Computed values

Formula  Space group  System  Method  Remark  Result  experimental value
LaAt3  -  Br substituting for At (2-fold site) in a sheet, 1 in 24  DFT (LDA)  -  EA 3.99 eV  -
Nb6Ni7  R-3m  -  DFT-HSE06  -  computed band gap Eg 0.00 eV  -
CoNi6Ru5  Immm  -  vdW-DF2  doubtful: it includes the strain energy of another functional's geometry  enthalpy of formation 0.20 eV atom⁻¹  -
PbZnSeTe  P3m1  sheet, 1 layer  r²SCAN+D3(BJ)  -  enthalpy of formation -0.31 eV atom⁻¹  -
Fe4GaSc  F-43m  -  r²SCAN+rVV10  -  N(E) within ~0.4 eV of EF 0.773 states/eV per atom; spin polarisation near the Fermi level -35.59 %; maximum site-projected spin moment 2.561 Bohr magnetons  -
La3Pt2In3  P-62m  Ca substituting for La, 1 in 9  SCAN+rVV10  -  N(E) within ~0.4 eV of EF 0.582 states/eV per atom  -
Al2RuTi  F-43m  -  LDA+SOC  -  computed maximum bandgap in the neighbourhood of the Fermi energy 0.437 eV; computed HOMO-LUMO gap 0.437 eV  -
ordered Sc2S0.5Se2.5  C2/m  Br_Se center (site 1 of 3), substituted fraction x = 1/15  r²SCAN+SOC  doubtful: it includes the strain energy of another functional's geometry  substitution energy E_sub -0.33 eV  -
NiRuSi2Sr2  P-4m2  -  DFT-PBEsol  -  average volume per atom 22.9 Å3/atom  -
AlNaSe2  I-42d  -  DFT-PBEsol  -  ρ_calc 3.348 g/cm³; mean distance to the closest neighbouring atom 2.516 angstrom; a 6.643 angstrom; unit-cell parameter c 9.348 angstrom; average distance between Na and its 4 nearest neighbours 2.892 angstrom  -
O6SnSr2Ti  Fm-3m  -  DFT-r2SCAN  -  average volume per atom 12.7 Å3/atom  -
GeHf3Si2Ti3  P-62m  -  DFT-PBEsol  -  computed band gap Eg 0.00 eV  -
Sn2GeSi9  P3m1  neutral Si vacancy (site 3 of 9), 48-atom cell  DFT-r2SCAN  -  N(E) within ~0.4 eV of EF 0.163 states/eV per atom  -
CGe6Si5Sn2  P1  V_Sn^0 center, 42 atoms/cell  DFT-r2SCAN  doubtful: the result may have an error that comes from the set-up or the analysis  average outward displacement of the defect's nearest neighbors 0.297 angstrom  -
hcp Ba  P63/mmc  (10-10) surface, 11.3 Å film  optB88-vdW  doubtful: it includes the strain energy of another functional's geometry  E_surf 0.42 J/m^2  -
AgGaP2Se6  P-31c  -  rVV10  -  computed maximum bandgap in the neighbourhood of the Fermi energy 0.353 eV; computed HOMO-LUMO gap 0.353 eV  AgGaP2Se6 (β, trigonal): band gap 1.91 eV
BaMgAu  P-62m  (10-10) surface, 21.0 Å film  DFT-PBEsol  -  N(E) within ~0.2 eV of EF 0.742 states/eV per atom  -
Al2Ga3InN6  C222  -  PBEsol+D3  -  computed maximum bandgap in the neighbourhood of the Fermi energy 1.819 eV; computed HOMO-LUMO gap 1.819 eV  -
ordered ZnS0.2Te0.8  Cm  In_Zn center (next to 4 Te), substituted fraction x = 1/25  DFT-HSE06  doubtful: it includes the strain energy of another functional's geometry  substitution energy E_sub 1.78 eV  -
SrSbO2Cl  P21/m  (110) surface, 10.5 Å film  HISS  -  computed direct gap Eg,dir 4.732 eV  -
IrRu  I41/amd  -  vdW-DF-cx  -  N(E) within ~0.2 eV of EF 0.937 states/eV per atom; avg. Fermi velocity vF 6.436 10⁵ m/s  -
CSnTi2  C2/m  -  DFT-HSE06  -  average volume per atom 14.9 Å3/atom  -
ordered Ga0.5Al0.5Se0.875S0.125  P3m1  Se_Ga^0 center (site 1 of 4), pure-element reservoirs, 48-atom supercell  r²SCAN+rVV10  doubtful: it includes the strain energy of another functional's geometry  defect formation energy 2.62 eV  -
Ca5S6Sr  C2/m  -  HISS  -  computed band gap Eg 3.92 eV  -
B4Co4Fe3Ni  Cm  -  DFT-r2SCAN  -  a 7.085 angstrom; b-axis length 4.153 angstrom; unit-cell parameter c 7.174 angstrom  -
1T-platinum diselenide  -  -  optB86b-vdW  -  N(E) within ~0.4 eV of EF 0.269 states/eV per atom  -
Cu2Al3  P-3m1  As substituting for Al (6-fold site), 1 in 18  DFT-PBEsol  doubtful  substitution energy E_sub 0.89 eV  -
AlPtTh  P-62m  -  DFT-PBEsol  -  N(E) within ~0.2 eV of EF 0.463 states/eV per atom  -
ordered Cd0.6Zn0.4S (1 0 0) surface  C2  13.4 Å thin film  DFT-HSE06  -  E_vac − E_VBM 6.68 eV  -
Hf5Co4Pd  P4/mmm  -  r²SCAN+rVV10  -  magnetization M 0.39 μB per atom  -
B8MgTa3  P6/mmm  -  DFT-r2SCAN  -  a 3.076 angstrom; unit-cell parameter c 13.54 angstrom  -
CuCNS  P63mc  Pd substituting for Cu, 1 in 8  TASK  doubtful: the moment doesn't fit the electron count, so bands are partly filled on this k-mesh  computed maximum bandgap in the neighbourhood of the Fermi energy 2.271 eV; computed HOMO-LUMO gap 0.000 eV  undoped CuCNS (P63mc): band gap 3.6 eV